Simulation summary

[AM05] α-BFO, Ge-on-Bi substitution, substitution level 1/6: calculated largest spacing between adjacent energy levels near the Fermi level = 0.350 eV, calculated highest occupied to lowest unoccupied eigenvalue gap = 0.000 eV
[SCAN] trigonal AlGaInP3 (#156): calculated largest spacing between adjacent energy levels near the Fermi level = 1.324 eV, calculated highest occupied to lowest unoccupied eigenvalue gap = 1.324 eV
[HSE06@PBE] rhombohedral KH3F4 (#167): calculated largest spacing between adjacent energy levels near the Fermi level = 9.621 eV, calculated highest occupied to lowest unoccupied eigenvalue gap = 9.621 eV
[HSE06@PBE] orthorhombic AlGa2N3 (#44), neutral O interstitial defect, periodic cell with 30 atoms: calculated largest spacing between adjacent energy levels near the Fermi level = 3.801 eV, calculated highest occupied to lowest unoccupied eigenvalue gap = 3.801 eV [experiment: AlGa2N3 (alloy, P63mc): band gap = 4.09 eV (film, photoluminescence peak)]
[PBE+D3] In8Se5S3 (Pm), neutral S-on-Se antisite (site 1 of 5), 32-atom cell: calculated largest spacing between adjacent energy levels near the Fermi level = 0.495 eV, calculated highest occupied to lowest unoccupied eigenvalue gap = 0.495 eV
[PBEsol] inverse spinel magnesium gallate (#74), neutral O-site vacancy (next to 3 Ga and 1 Mg), periodic cell with 28 atoms: calculated largest spacing between adjacent energy levels near the Fermi level = 1.404 eV, calculated highest occupied to lowest unoccupied eigenvalue gap = 1.404 eV
[rVV10] WMoS4 (P-6m2): calculated largest spacing between adjacent energy levels near the Fermi level = 0.848 eV, calculated highest occupied to lowest unoccupied eigenvalue gap = 0.848 eV [experiment: WMoS4 (alloy, P63/mmc): band gap = 1.4 eV (photoluminescence at ambient conditions)]
[PBE] trigonal In3Sc2YN6 (#156): calculated largest spacing between adjacent energy levels near the Fermi level = 1.291 eV, calculated highest occupied to lowest unoccupied eigenvalue gap = 1.291 eV